CSi5 in P-6m2, No. 187
functional: MACE-MPA-0 (machine-learned potential)
formation enthalpy: 0.3 eV atom⁻¹

Ag2TaNbO6 in R3, No. 146, +2% isotropic strain within the (0001) plane
functional: HSE06@PBE
theoretical band-gap energy: 3.8 eV

Sr2ZrTiO6 in I4/m, No. 87
functional: HSEsol
theoretical band-gap energy: 4.2 eV

ZrTiNb2N4 in C2/m, No. 12, uniaxial strain ε = +2% along [100]
functional: MACE-MPA-0 (machine-learned potential)
V/N: 11 Å3/atom

W in Im-3m
functional: GGA-PBEsol
V/N: 16 Å3/atom
observed: volume 15.85 Å³/atom (diffraction)

ZrMo2 Laves phase, (001)-plane biaxial strain: +1.6%, cell clamped out of plane
functional: EAM (force field)
remark: without LO-TO splitting
top zone-centre optical mode: 291 1/cm

YLuSi2O7 in C2, No. 5
functional: MACE-MPA-0+D3(BJ) (machine-learned potential)
Voigt–Reuss–Hill shear modulus: 63.53 GPa
VRH-averaged elastic modulus E: 166.2 GPa
ν_VRH: 0.308
polycrystalline P-wave velocity: 6.712 km/s
transverse sound velocity vt of the polycrystalline aggregate: 3.536 km/s
Debye characteristic temperature from elastic data: 502.7 K

MoVS2Te2 in P3m1, No. 156, uniaxial strain ε = +1.5% along [1-100]
functional: PBE+D3(BJ)
unit-cell edge length a: 3.364 Å
lattice constant c: 12.72 Å
calculated density: 6.266 g cm⁻³
avg. NN distance rNN: 2.485 Å
shortest S nearest-neighbour distance: 2.333 Å
longest S–neighbour distance in the first coordination sphere: 2.431 Å

HfSiO4 in F-43m, No. 216
functional: HSE
theoretical band-gap energy: 6.4 eV
observed: HfSiO4 (amorphous): band gap 6.0 eV

cubic LaCoO3
functional: HSE03
remark: doubtful
net spin moment: 0.0 μB/atom
observed: LaCoO3 (perovskite, pseudocubic): saturation moment per atom 0.7 μB (10 K, per Co, at 25 kOe in plane; epitaxial film, tensile-strained on SrTiO3/Si(100), SQUID magnetometry)

ordered Ti0.5Zr0.5Ge in P-6m2, No. 187
functional: r²SCAN+rVV10
DOS(EF): 0.683 states/eV per atom
avg. Fermi velocity vF: 4.301 10⁵ m/s

Ni3WO6 in R3
functional: PBE+U
largest atomic spin magnetic moment: 1.776 Bohr magnetons

alpha-Zr in P6_3/mmc, No. 194, +1% isotropic strain within the (10-10) plane
functional: DFT-LDA
near-Fermi-level density of states (DOS, window half-width ≈ 0.2 eV): 1.095 states/eV per atom
avg. Fermi velocity vF: 3.181 10⁵ m/s

RuO2 in P42/mnm
functional: r²SCAN
near-Fermi-level density of states (DOS, window half-width ≈ 0.2 eV): 0.478 states/eV per atom

α-TiO in C2/m, -1% biaxial strain in the (001) plane
functional: SevenNet-l3i5 (machine-learned potential)
V/N: 11 Å3/atom
observed: unstrained TiO (C2/m): volume 10.80 Å³/atom (diffraction)

NbTi3Si4 in Pmmm, No. 47
functional: GGA-PBE
near-Fermi-level density of states (DOS, window half-width ≈ 0.2 eV): 0.614 states/eV per atom

ordered Sn0.75Si0.25C in P-43m, No. 215, (001)-plane biaxial strain: +1.5%, cell clamped out of plane
functional: GGA-PBEsol
elastic strain energy: 6.674 meV atom⁻¹
mean biaxial stress (tension positive): 4.951 GPa

BaSrZr2O6 in Fm-3m
functional: GGA-PBE
remark: doubtful: it includes the strain energy of another functional's geometry
formation enthalpy: -3.3 eV atom⁻¹

TlGaTe2 in I4/mcm, -1.5% uniaxial strain along [001]
functional: GGA-PBEsol
min. optical phonon freq. at Γ (imag. as negative): 23.71 1/cm

galena (PbS) in Fm-3m
functional: GGA-PBE
V/N: 27 Å3/atom
observed: volume 25.98 Å³/atom (200 K, diffraction)

CoAgAl2 in P4/mmm, No. 123, spin polarisation off
functional: GGA-PBEsol
V/N: 14 Å3/atom

CsLuTi2O6 in Amm2
functional: r²SCAN
hole effective mass mh* harmonically averaged over directions: 1.656 m₀

RuAl2 in P-3m1, on the lattice of CoAl2
functional: DFT-LDA
near-Fermi-level density of states (DOS, window half-width ≈ 0.2 eV): 0.585 states/eV per atom
avg. Fermi velocity vF: 5.090 10⁵ m/s

VWO5 in I4mm, No. 107, at p = 7.5 GPa
functional: GGA-PBE
near-Fermi-level density of states (DOS, window half-width ≈ 0.2 eV): 0.297 states/eV per atom

Gd2SiCrO8 in I-4, No. 82, in the Gd2SiMoO8 lattice
functional: GGA-PBEsol
largest atomic spin magnetic moment: 6.783 Bohr magnetons

Ti2N2O in Cmc2_1, No. 36, uniaxial strain ε = +0.5% along [100]
functional: GGA-PBE
remark: doubtful: the k-points may have missed a band edge, or a crossing of bands
effective mass of electrons: 0.96 m₀

Tl3AsSe2S in Cm, No. 8, at p = 2 GPa
functional: SevenNet-l3i5 (machine-learned potential)
V/N: 27 Å3/atom

Ta5W3 in Im-3m, No. 229
functional: EAM (force field)
K0: 229 GPa

TiWO5 in I4mm, No. 107
functional: r²SCAN
V/N: 17 Å3/atom

HfZrMoN3 in P3m1, No. 156
functional: SevenNet-0 (machine-learned potential)
formation enthalpy: -1.2 eV atom⁻¹

Ba3ZrHf2O9 in P-3m1, No. 164
functional: HSE
theoretical band-gap energy: 5.0 eV

TiO2 in P42/nmc
functional: PBEsol+SOC
min. optical phonon freq. at Γ (imag. as negative): -99.23 1/cm